DFT results

SevenNet-0 (machine-learned potential) gives HfZrCSi (P4/mmm, #123) a shear modulus (Hill average) of 82.76 GPa, a Young's modulus (Hill average) of 211.8 GPa, an elastic constant C11 of 237.8 GPa, an elastic constant C12 of 137.1 GPa, an elastic constant C13 of 68.43 GPa and an elastic constant C33 of 431.7 GPa. PET-OMAD-S (machine-learned potential) gives B20 FeSi (at 3 GPa) a mean lattice thermal conductivity at 300 K of 16.86 W/(m K) and a mean lattice thermal conductivity at 300 K with a single isotope of each element of 17.08 W/(m K). Measurements on FeSi (P213) at ambient pressure find a thermal conductivity of 10 W/(m K) (298 K). RPBE gives GeC (R-3m) (+1.2% uniaxial strain along [0001]) a hole mass (harmonic mean over directions) of 0.277 m_e, an energy relative to the unstrained cell of 2.005 meV/atom and a uniaxial stress, positive in tension of 4.254 GPa. DFT-PBEsol gives SnSi3 (P3m1) a density of states within about 0.2 eV of the Fermi level of 0.101 states/eV per atom, a shear modulus (Hill average) of 40.81 GPa, a Young's modulus (Hill average) of 103.3 GPa, an elastic constant C11 of 126.8 GPa, an elastic constant C12 of 54.11 GPa and an elastic constant C13 of 32.44 GPa. DFT-PBEsol gives Nb (+0.75% biaxial strain in the (001) plane) a density of 8.734 g/cm³, a mean distance to the nearest neighbour of 2.842 Å, a shortest distance from Nb to its first shell of neighbours of 2.842 Å, a longest distance from Nb to its first shell of neighbours of 2.842 Å and a strain normal to the (001) plane of -0.844 %. When unstrained Nb (Im-3m) is measured, the density is 8.57 g/cm³ (at STP). DFT-PBEsol predicts that CaLa3 (Pm-3m) has a density of states within about 0.4 eV of the Fermi level of 1.518 states/eV per atom, a shear modulus (Hill average) of 14.95 GPa, a Young's modulus (Hill average) of 37.70 GPa, a highest zone-centre vibration of the computed cell of 158.8 cm⁻¹, an energy of mixing from Ca and La in the Fm-3m structure of 65.07 meV/atom and a Poisson's ratio (Hill average) of 0.261. PET-OMAD-S (machine-learned potential) predicts that Cd2TeS (Cm, #8) has a transverse speed of sound in a polycrystal of 1.625 km/s and an elastic Debye temperature of 177.0 K. HSE06@PBE predicts that CaF2 (Fm-3m) (+1% biaxial strain in the (111) plane) has a calculated band gap of 9.43 eV. When unstrained CaF2 (Fm-3m) is measured, the band gap is 12.0 eV (approximate value). PET-OMAD-S (machine-learned potential) predicts that Ti3AlC (Pm-3m) has a volume of 14.2 Å³ per atom. rSCAN gives CsCl-type CaTl (Pm-3m) (remark: doubtful: it includes the strain energy of another functional's geometry) a formation energy of -0.53 eV per atom. When CaTl (Pm-3m) is measured, the formation enthalpy is -163.2 kJ/mol. PET-OMAD-S (machine-learned potential) gives MgGa2GeN4 (I-4, #82) a lowest optical phonon at the zone centre (negative if imaginary) of 194.9 cm⁻¹, a mean lattice thermal conductivity at 300 K of 71.36 W/(m K), a lattice thermal conductivity across the c axis at 300 K of 72.60 W/(m K), a lattice thermal conductivity along the c axis at 300 K of 68.87 W/(m K) and a mean lattice thermal conductivity at 300 K with a single isotope of each element of 77.62 W/(m K). DFT-HSE06 gives AlSb (F-43m) (at 6 GPa) a calculated smallest direct gap of 3.080 eV. Measurements on AlSb (zincblende, F-43m) at ambient pressure find a smallest direct gap of 2.3 eV (295 K, critical point E0, electroreflectance). DFT-PBEsol gives ZnTe (+1% biaxial strain in the (111) plane) a shear modulus (Hill average) of 24.01 GPa, a Young's modulus (Hill average) of 61.87 GPa, an energy relative to the unstrained cell of 1.084 meV/atom, a Poisson's ratio (Hill average) of 0.288 and a longitudinal speed of sound in a polycrystal of 3.776 km/s. In experiments on unstrained ZnTe (F-43m), the shear modulus is 23.4 GPa, the Young's modulus is 61.1 GPa, the Poisson's ratio is 0.3 and the longitudinal speed of sound is 3.8 km/s (298 K). DFT-PBEsol predicts that CaSn2Sb2 (P-3m1, #164) has a lowest optical phonon at the zone centre (negative if imaginary) of 33.84 cm⁻¹. MACE-MPA-0 (machine-learned potential) predicts that NaCl-type LaTe (-4.5% biaxial strain in the (111) plane) has an energy relative to the unstrained cell of 20.96 meV/atom and a mean in-plane stress, positive in tension of -2.141 GPa. vdW-DF-C09 gives fluorite-type AuGa2 (+1.5% biaxial strain in the (001) plane) a calculated band gap of 0.00 eV. Experiment gives unstrained AuGa2 (CaF2 type, Fm-3m) a band gap of 0 eV (a metal, no gap).